Calculated properties

## Fe3InC (space group Pm-3m, no. 221), Al(In) defect, 12.5% Al substitution
WC results
DOS within ~0.4 eV of EF: 0.999 states/eV per atom
spin polarization near EF: -39.41 %
total spin moment per cell: 24.93 μ_B
maximum atom-resolved spin moment: 1.110 μ_B

## β-GaS (space group P63/mmc), sheet, 2 layers
HSE06@PBE results
calculated min. direct gap: 3.137 eV
observed: bulk GaS (P63/mmc): smallest direct gap = 2.92 eV (modulated reflectance at room temperature)

## scandium orthoaluminate (space group R-3, no. 148), V(Al)⁰ defect, 40-atom supercell
r2SCAN results
total spin moment per cell: 3 μ_B
maximum atom-resolved spin moment: 0.405 μ_B

## LiTaO3 (space group Cmcm), (100) surface, 6.6 Å film
PBEsol results
average distance from each atom to its closest neighbor: 1.875 Å
slab thickness d between the centres of the outermost atoms: 6.086 Å
shortest interatomic contact: 1.832 Å

## Pt2InAs (space group Pmn21, no. 31), (100) facet, 3.7 Å thick film
PBE results
DOS within ~0.2 eV of EF: 0.625 states/eV per atom

## ZrTiC2 (space group P4/mmm)
PBE results
calculated band gap Eg: 0.00 eV

## beta-moly disilicide (space group P6222, no. 180), V(Si)⁰ defect, in the silicon-rich limit, using a cell of 27 atoms
r2SCAN results
E_form: 1.76 eV

## In3Al2GaN6 (space group Cm, no. 8), (010) facet, 14.9 Å thick film
PBE+D3 results
remark: doubtful: it includes the strain energy of another functional's geometry
specific surface energy: 1.63 J m⁻²

## ZnTe (space group F-43m)
PBE+D3 results
atomic volume: 29.3 A^3/atom
observed: volume = 28.22 Å³/atom (diffraction)

## Al2NAs (space group P-4m2, no. 115)
PBEsol results
cell parameter a: 3.510 Å
c lattice constant: 5.060 Å
ρ: 3.806 g/cc
average distance from each atom to its closest neighbor: 2.081 Å
average bond length from Al to its 2 closest atoms: 1.980 Å

## HfTiN2 (space group P4/mmm, no. 123)
r2SCAN results
DOS within ~0.4 eV of EF: 0.396 states/eV per atom

## rutile tin(IV) oxide, (001) facet, 6.4 Å thick film
r2SCAN results
remark: doubtful: it includes the strain energy of another functional's geometry
specific surface energy: 2.07 J m⁻²

## Sb2Se2Te (space group R-3m, no. 166), two-dimensional crystal, layer number N = 1
PBE+D4 results
electron affinity χ: 4.56 eV

## diamond cubic Si (space group Fd-3m), (111) surface, 6.3 Å film, hydrogen-capped
PBE results
distance between the slab's top and bottom atomic planes, not counting H: 3.887 Å
shortest distance between non-H atoms: 2.361 Å

## bulk Janus 3R-MoSSe, two-dimensional crystal, 2-layer slab
SCAN results
remark: doubtful
ionization potential (IP): 6.00 eV

## aluminum orthotantalate (space group I-4m2, no. 119), (100) facet, 3.8 Å thick film
LDA results
calculated min. direct gap: 4.381 eV